Calculated properties

PbSi2CGe2 (P3m1) was studied in r2SCAN, where its a equals 3.864 angstrom, its cell length c equals 9.462 angstrom, its mass density equals 5.710 g/cc, its mean nearest-neighbour distance equals 2.207 angstrom, its shortest C–neighbor distance in the first coordination shell equals 1.871 angstrom and its longest C bond length in the first coordination shell equals 1.871 angstrom.
MoSeTe (P6₃mc, #186) was studied in PBEsol+DMFT, where its largest lasting magnetic moment of any d shell in the paramagnetic regime equals 0.081 Bohr magnetons, its largest instantaneous d-electron local moment equals 1.817 Bohr magnetons and its ratio of the quasiparticle effective mass to the band mass equals 1.139.
Within r2SCAN, FeGa3 (P42/mnm) is found to have a mean atomic volume of 15.5 A^3/atom. Measurements on FeGa3 (P42/mnm) find a volume of 16.07 Å³/atom (diffraction).
Within r2SCAN0+SOC, InGaAl4N3P3 (Cm) (-1.5% uniaxial strain along [100]) is found to have a calculated band gap of 2.11 eV.
Pt (Fm3̄m, #225) ((111) in-plane biaxial strain of +2.25%) was studied in PBEsol, where its calculated band gap equals 0.00 eV. Measurements on unstrained Pt (Fm-3m) find a band gap of 0 eV (a metal, no gap).
AuInGe₂O₆ (R3, #146) was studied in PBEsol, where its bulk modulus K equals 160 GPa.
Within MACE-MPA-0 (machine-learned potential), Ta₃TiVN₅ (P3m1, #156) is found to have a formation enthalpy of -1.11 eV per atom.
Within r2SCAN, Rh₂ZnAl (Fm3̄m, #225) ([001] axis strained by +2%, remaining dimensions unchanged) is found to have a lowest zone-center optical phonon frequency (negative if imaginary) of 187.4 cm-1.
Within r2SCAN, MoV₂B₆ (P6/mmm, #191) is found to have a DOS near E_F (about ±0.2 eV) of 0.369 states/eV per atom.
Within rVV10, γ-GaSe (under +4.5% shear between [112̄0] and [11̄00]) is found to have a lowest zone-center optical phonon frequency (negative if imaginary) of 53.95 cm-1.
Within r2SCANh, CsCuS (P63/mmc) is found to have a calculated E_g^dir of 1.582 eV.
Within AM05, B2 RhAl (remark: without LO-TO splitting) is found to have a highest phonon wavenumber at q = 0 (without LO–TO splitting) of 298 cm-1.
MgZn₂SeTe₂ (P3m1, #156) was studied in TASK, where its effective mass of electrons equals 0.21 mₑ.
Within MS-PBEl, Ti₂In (Cmcm, #63) ((001) in-plane biaxial strain of -2.25%) is found to have a DOS near E_F (about ±0.2 eV) of 0.817 states/eV per atom, an energy relative to the unstrained structure of 16.60 meV/atom and a ⟨σ_∥⟩ (tension positive) of -6.533 GPa.
Within r2SCAN+rVV10, Mn₃Ga₂Al (Cmmm, #65) (under +4.5% shear between [010] and [001]) is found to have a magnetic moment of 1.38 μ_B/atom.
Within HSE06, Au₂In₂BiSb (P4̄m2, #115) ((001) in-plane biaxial strain of +1%) is found to have a DOS near E_F (about ±0.2 eV) of 0.310 states/eV per atom, an energy relative to the unstrained structure of 1.972 meV/atom and a ⟨σ_∥⟩ (tension positive) of 0.923 GPa.
Sc2PbTiO6 (R3) (+1.2% biaxial strain in the (0001) plane) was studied in r2SCAN, where its mean atomic volume equals 12.6 A^3/atom.
BaMgAu₂Ga₂ (P3̄m1, #164) was studied in r2SCAN (remark: doubtful), where its Drude ħω_p (c-axis component) equals 0.962 eV and its ρλ along the c-axis equals 294.0 10⁻¹⁶ Ω m².
α-YSF (P4/nmm) was studied in HSE06, where its calculated band gap equals 2.24 eV.
MgHgSi₂P₄ (I4̄, #82) was studied in r2SCAN, where its a equals 5.669 angstrom, its cell length c equals 10.42 angstrom, its mass density equals 4.015 g/cc and its mean nearest-neighbour distance equals 2.325 angstrom.
CuGePTe (R3m, #160) was studied in HSE12s, where its mean atomic volume equals 23.1 A^3/atom.
Mg₂AgZn₂Hg (C2/m, #12) ((001) in-plane biaxial strain of +1.5%) was studied in PBEsol, where its a equals 9.341 angstrom, its b-axis lattice constant equals 5.245 angstrom, its cell length c equals 5.499 angstrom, its mass density equals 7.381 g/cc, its mean nearest-neighbour distance equals 2.803 angstrom and its shortest Mg–neighbor distance in the first coordination shell equals 3.099 angstrom.
Ta₂Se (P4/nmm, #129) ((001) in-plane biaxial strain of +2%) was studied in SCAN+rVV10, where its calculated band gap equals 0.00 eV. Experimentally, unstrained Ta2Se (P4/nmm) has a band gap of 0 eV (a metal, no gap).
Within r2SCAN, Ca₃La₂ (R3̄m, #166) (under 2 GPa pressure) is found to have a lowest zone-center optical phonon frequency (negative if imaginary) of 28.78 cm-1.
Within r2SCAN, Co2AlGe2 (P-3m1) is found to have a lowest zone-center optical phonon frequency (negative if imaginary) of 150.1 cm-1.
Rh₃PdGa₂ (P3̄m1, #164) was studied in PET-OMat-S (machine-learned potential), where its C44 equals 58.87 GPa, its Poisson's ratio (Voigt–Reuss–Hill average) equals 0.366, its speed of sound (longitudinal, polycrystalline) equals 4.905 km/s, its polycrystalline transverse sound velocity equals 2.256 km/s and its elastic Debye temperature θ_D equals 311.4 K.
Within HSE06+D3(BJ), CuH4WNS4 (I-4) is found to have a mean atomic volume of 15.0 A^3/atom.
cinnabar (HgS) (P3221) (-0.75% uniaxial strain along [0001]) was studied in GW (G₀W₀@HSE06), where its calculated band gap equals 2.63 eV. As measured, unstrained HgS (P3221) has a band gap of 2.0 eV.
Within B3LYP, ScNaSe₂ (R3m, #160) is found to have a calculated band gap of 2.78 eV.
BaLaNaS₃ (Cmcm, #63) was studied in HSE06, where its mean atomic volume equals 27.4 A^3/atom.
Li₂BaCaAs₂ (P3̄m1, #164) was studied in AM05, where its mean atomic volume equals 23.1 A^3/atom.
Within r2SCAN+D3(BJ)-ATM, CaLa₂InO (P4/mmm, #123) is found to have a DOS near E_F (about ±0.4 eV) of 0.531 states/eV per atom.